Relaxed structures from a DFT study of Ce on Ti's site in TiO2 (P42/mnm)

They can include metastable forms and reference structures, such as a clean host or a free molecule. Learned potentials proposed many of the starting structures, and made any amorphous part.

A periodic cell (CeO52Ti25), relaxed in r2SCAN:
78
Lattice="9.1927 0 -2.9531 0 4.5963 -8.8593 4.5963 9.1927 0" pbc="T T T"
Ti 6.891 6.886 -10.325
O 10.089 8.286 -10.309
O 8.264 10.07 -10.327
Ti 11.422 11.446 -10.301
O 10.057 12.87 -10.304
O 8.244 5.539 -10.091
Ti 4.591 4.657 -8.854
O 1.531 6.102 -8.853
O 3.246 7.853 -8.857
Ti 4.605 9.209 -8.89
O 5.952 10.68 -8.857
O 12.348 12.385 -8.862
O 7.722 12.457 -8.864
Ce 4.61 13.763 -8.859
O 5.948 6.025 -8.836
O 10.605 6.015 -8.849
O 7.774 7.813 -8.839
Ti 9.176 9.163 -8.823
O 10.549 10.574 -8.841
Ti 9.234 4.633 -8.715
O 12.881 10.117 -7.458
O 5.469 3.701 -7.404
O 3.695 5.513 -7.358
Ti 6.905 6.899 -7.366
Ti 2.336 6.965 -7.352
O 5.512 8.327 -7.411
O 10.08 8.287 -7.376
O 3.69 10.111 -7.396
O 8.275 10.092 -7.378
Ti 6.93 11.497 -7.374
Ti 11.496 11.536 -7.401
O 8.272 5.508 -7.308
O 0.948 3.642 -7.115
Ti 4.622 9.231 -5.974
O 3.243 3.183 -5.881
O 7.754 3.219 -5.921
Ti 4.577 4.577 -5.916
O 5.99 5.994 -5.908
O 10.567 5.971 -5.928
O 3.22 7.819 -5.887
O 7.791 7.796 -5.903
Ti 9.212 9.205 -5.889
O 6.03 10.568 -5.884
O 10.545 10.601 -5.923
Ti 9.167 4.551 -5.839
O 12.847 10.141 -4.673
Ti 6.88 6.889 -4.459
O 5.509 8.281 -4.501
Ti 2.309 2.262 -4.414
Ti 6.851 2.265 -4.438
O 0.901 3.672 -4.352
O 5.51 3.695 -4.43
O 10.093 3.68 -4.414
O 3.704 5.499 -4.433
O 8.273 5.465 -4.401
Ti 11.424 6.805 -4.443
Ti 2.324 6.903 -4.414
O 10.083 8.273 -4.449
O 8.311 10.086 -4.406
Ti 4.58 9.193 -3.093
O 7.823 3.119 -2.951
O 3.232 3.214 -2.965
Ti 4.634 4.617 -2.976
O 10.535 5.931 -2.951
O 6.014 5.969 -2.976
O 12.239 7.693 -2.953
O 3.175 7.783 -2.96
O 7.836 7.762 -2.975
O 6.05 1.337 -2.946
O 1.431 1.405 -2.949
Ti 9.153 4.575 -2.917
Ti 9.182 9.129 -2.947
O 5.54 8.233 -1.74
O 3.719 0.919 -1.503
Ti 2.357 2.352 -1.503
O 5.518 3.716 -1.479
O 3.695 5.506 -1.501
Ti 6.903 6.892 -1.488
